| compound | symmetry | case | experiment | method | cell volume per atom [A^3/atom] |
|---|---|---|---|---|---|
| defect chalcopyrite Ga2MnS4 | - | - | Ga2MnS4 (C2/c): volume 20.77 Å³/atom (diffraction) | GGA-PBE | 22.5 |
| ZnMg4O5 | I4/mmm, tetragonal | - | - | GGA-PBE | 9.7 |
| In5PAs4 | I-4, tetragonal | under biaxial strain of -1% in the (001) plane | - | GFN1-xTB (tight binding) | 27.6 |
| AgMo3 | P2/m, monoclinic | +3% [100] uniaxial strain | - | EAM (force field) | 16.5 |
| InPr3N | Pm-3m, cubic | - | volume 25.14 Å³/atom (diffraction) | PET-OMat-S (machine-learned potential) | 26.3 |
| Co7Hf4Ge6 | Im-3m, cubic | under biaxial strain of +1.5% in the (110) plane | - | PET-OMat-S (machine-learned potential) | 14.5 |
| ε-HfH2 | - | - | volume 8.77 Å³/atom (diffraction) | SevenNet-l3i5 (machine-learned potential) | 8.7 |
| MgZn3O4 | P3m1 | +1% biaxial strain in the (0001) plane | - | GGA-PBE | 12.5 |
| Cs2Pt | P63/mmc | - | - | MACE-MPA-0 (machine-learned potential) | 42.1 |
| GaN | - | - | volume 11.52 Å³/atom (diffraction) | PET-MAD-S 1.6+D3(BJ) (machine-learned potential) | 11.3 |
| ZrTi3Ge4Si4 | C2 | +0.5% uniaxial strain along [001] | - | r²SCAN | 15.6 |
| AlSb | F-43m | +3% biaxial strain in the (001) plane | unstrained AlSb (F-43m): volume 28.86 Å³/atom (diffraction) | r²SCAN | 30.4 |
| KCsGe2Br6 | Pm, monoclinic | -2% [100] uniaxial strain | - | GGA-PBEsol | 34.3 |
| MoNbO4 | C2/m, monoclinic | under biaxial strain of +2.4% in the (010) plane | - | GGA-PBEsol | 11.6 |
| WZn6TeN8 | Pm, monoclinic | +1.2% [001] uniaxial strain | - | GGA-PBE | 13.0 |
| ε-FeSi | P213, cubic | - | - | GGA-PBEsol | 10.8 |
| CO2 | Ima2, orthorhombic | under biaxial strain of -2% in the (010) plane | unstrained CO2 (Pa-3): volume 14.82 Å³/atom (150 K, diffraction) | GGA-PBEsol | 9.1 |
| AlScGaInO6 | Cm, monoclinic | under biaxial strain of +1.2% in the (001) plane | - | GGA-PBEsol | 12.0 |
| CoAgO2 | R-3m, rhombohedral | - | - | r²SCAN | 10.4 |
| PbCdNa2 | F-43m, cubic | - | volume 25.22 Å³/atom (diffraction) | GGA-PBE | 26.4 |
| Si2CGe | I-42d, tetragonal | - | - | r²SCAN | 14.9 |
| Sr2MnOF6 | Cc | - | - | PBE+U | 13.6 |
| cubic TiBaO3 | Pm-3m, cubic | -1% [001] uniaxial strain | unstrained TiBaO3 (Pm-3m): volume 13.61 Å³/atom (diffraction) | PET-MAD-S 1.6+D3(BJ) (machine-learned potential) | 12.6 |
| Cd3SSeTe | Imm2, orthorhombic | under biaxial strain of +2% in the (001) plane | - | GGA-PBE | 30.8 |